With DFT-LDA, we obtain for AgAuS in Cmcm (remark: doubtful: it relaxed to a cell whose proportions differ from the given one's by over 8%) an E_f of 0.06 eV per atom.
With PBE0@PBE, we obtain for α-GeTe in R3m (+3% biaxial strain in the (11-20) plane) a calculated minimum direct band gap of 1.397 eV.
Calculations on B1 SrO (at 6 GPa) with PBE0@PBE yield a calculated band-gap energy of 5.73 eV. Experimentally, SrO (NaCl type, Fm-3m) at ambient pressure has a band gap of 6.0 eV (approximate).
With PET-OMAD-S (machine-learned potential), we obtain for Hg3Sr2Ba in P-3m1 a polycrystalline shear wave velocity of 1.421 km s⁻¹ and a Debye temperature from elastic constants of 148.9 K.
With DFT-LDA, we obtain for hexagonal CdTe (at 1.5 GPa) an average volume per atom of 31.6 Å3/atom. Experimentally, CdTe (F-43m) at ambient pressure has a volume of 34.01 Å³/atom (diffraction).
With DFT-LDA, we obtain for Tl2MgY3 in P-3m1 a longitudinal wave velocity of the polycrystalline aggregate of 3.720 km s⁻¹, a polycrystalline shear wave velocity of 1.997 km s⁻¹ and a Debye temperature from elastic constants of 226.7 K.
With GGA-PBEsol, we obtain for alpha-InCuSe2 a compression modulus of 63 GPa. In experiments on it, the bulk modulus is 53.6 GPa (chalcopyrite).
With GGA-PBEsol, we obtain for IrO2 in P42/mnm a ρ_0 × λ (∥ c) of 15.48 10⁻¹⁶ Ω m².
Calculations on MoNbGe4 in P4/mmm with PET-OMat-S (machine-learned potential) yield a modulus of rigidity (Hill average) of 105.7 GPa, a polycrystalline Young's modulus (Hill) of 252.9 GPa, a C11 of 234.0 GPa, a C12 of 116.4 GPa, a C13 of 64.97 GPa and a C33 of 288.7 GPa.
With GGA-PBEsol, we obtain for cubic BAs in F-43m (-1.6% biaxial strain in the (111) plane) a compression modulus of 157 GPa. Experiment gives unstrained BAs (cubic, F-43m) a bulk modulus of 148 GPa.
With r²SCAN, we obtain for WTaGe in P3m1 an average volume per atom of 17.3 Å3/atom.
With r²SCAN, we obtain for AlBaGeH in P3m1 (-1.6% uniaxial strain along [0001]) a calculated minimum direct band gap of 1.427 eV.
With PET-OMAD-S (machine-learned potential), we obtain for cubic BaF2 in Fm-3m a compression modulus of 63 GPa. When it is measured, the bulk modulus is 56.26 GPa (fluorite, 298 K, isothermal, converted from adiabatic, pulse superposition).
Calculations on BP in P-6m2 with GGA-PBEsol yield an E_f of 0.78 eV per atom. Measurements on BP (cubic, F-43m) find a formation enthalpy of -27.6 kcal/mol (298 K).
Calculations on AlNb3 in Immm (on the lattice of Mo3Al) with r²SCAN yield an average DOS within approximately ±0.2 eV of the Fermi level of 0.923 states/eV per atom, a Fermi velocity averaged over the Fermi surface of 3.594 10⁵ m/s, a polarization-averaged intraband plasma energy of 5.173 eV and a direction-averaged ρλ of 8.144 10⁻¹⁶ Ω m².
With PET-OMat-S+D3(BJ) (machine-learned potential), we obtain for ordered Ge0.5Si0.5C in P-4m2 (+2% biaxial strain in the (100) plane) a strain energy per atom of 13.00 meV/atom and an average of the two in-plane principal stresses (tension taken as positive) of 9.124 GPa.
With GGA-PBEsol, we obtain for zinc-blende AlP (-3% biaxial strain in the (001) plane) a longitudinal wave velocity of the polycrystalline aggregate of 8.055 km s⁻¹, a polycrystalline shear wave velocity of 4.291 km s⁻¹ and a Debye temperature from elastic constants of 527.6 K. When unstrained AlP (F-43m) is measured, the Debye temperature is 687 K (300 K).
Calculations on CsO in Immm (+1.2% biaxial strain in the (001) plane) with GGA-PBEsol yield a strain energy per atom of 0.866 meV/atom and an average of the two in-plane principal stresses (tension taken as positive) of 0.592 GPa.
With GGA-PBEsol, we obtain for CuRhRuTa in P4mm (remark: without LO-TO splitting) a highest phonon wavenumber at q = 0 (without LO–TO splitting) of 233 cm^-1.
With GGA-PBE, we obtain for alpha-Mg3Sb2 a C44 of 14.11 GPa, a Poisson's ratio (Voigt–Reuss–Hill average) of 0.324, a longitudinal wave velocity of the polycrystalline aggregate of 4.050 km s⁻¹, a polycrystalline shear wave velocity of 2.066 km s⁻¹ and a Debye temperature from elastic constants of 231.3 K. Experimentally, it has a longitudinal speed of sound of 3.79 km/s, a transverse speed of sound of 1.98 km/s and a Debye temperature of 241 K (single crystal, calorimetric, T^3 term of low-temperature heat capacity).
Calculations on InAg2 in R-3m with r²SCAN yield an average volume per atom of 19.4 Å3/atom.
With PET-OMAD-S (machine-learned potential), we obtain for RuNbSb half-Heusler a Poisson's ratio (Voigt–Reuss–Hill average) of 0.338, a longitudinal wave velocity of the polycrystalline aggregate of 5.219 km s⁻¹, a polycrystalline shear wave velocity of 2.585 km s⁻¹ and a Debye temperature from elastic constants of 323.0 K.
Calculations on rock-salt SrTe in Fm-3m with PBE+D3 yield a calculated band-gap energy of 1.71 eV. Measurements on it find a smallest direct gap of 3.6 eV (optical spectroscopy).
Calculations on perovskite MgKH3 (-0.75% uniaxial strain along [111]) with HSE yield a calculated minimum direct band gap of 5.935 eV.